Computed values

B1 gallium monophosphide, at 1.5 GPa / r2SCAN+rVV10 / volumetric mass density 5.114 g/cm3 / mean nearest-neighbour (NN) spacing 2.538 Å / shortest Ga nearest-neighbor distance 2.538 Å; vs experiment: GaP (zincblende, F-43m) at ambient pressure: density = 4.13 g/cm³ (300 K)
LaPb3Rh [I4mm, #107] / SevenNet-0 (machine-learned potential) (remark: doubtful: it relaxed to a cell whose proportions differ from the given one's by over 8%; without LO-TO splitting) / highest optical phonon frequency at Γ 152 1/cm
zinc-blende silver monochloride, +3% uniaxial strain along [110], other dimensions held / GW (G0W0 from PBE) / calculated min. direct gap 2.871 eV; vs experiment: unstrained AgCl (Fm-3m): smallest direct gap = 5.1 eV (roughly, at an unstated temperature, from the absorption edge)
CGeSnV [R3m, #160], at 2 GPa / DFT (LDA) / near-Fermi-level density of states (DOS, window half-width ≈ 0.2 eV) 0.592 states/eV per atom / mean Fermi speed 5.154 10⁵ m/s
Heusler GeMnPd2 / DFT-r2SCAN / near-Fermi-level density of states (DOS, window half-width ≈ 0.2 eV) 0.419 states/eV per atom / mean Fermi speed 7.130 10⁵ m/s / near-EF spin polarization -3.13 % / maximum site-projected spin moment 4.108 μB
HgLiSb2Sn [P-4m2, #115] / PET-OMat-S (machine-learned potential) / cell volume per atom 31.7 Å³ per atom
Ag2CeSe4Y [C2/m, #12] / MACE-MPA-0 (machine-learned potential) / Voigt–Reuss–Hill shear modulus 16.19 GPa / Young's modulus (Voigt–Reuss–Hill average) 43.79 GPa
GeSi5N8 [R-3m], at 1.5 GPa / DFT-PBE / calculated min. direct gap 2.410 eV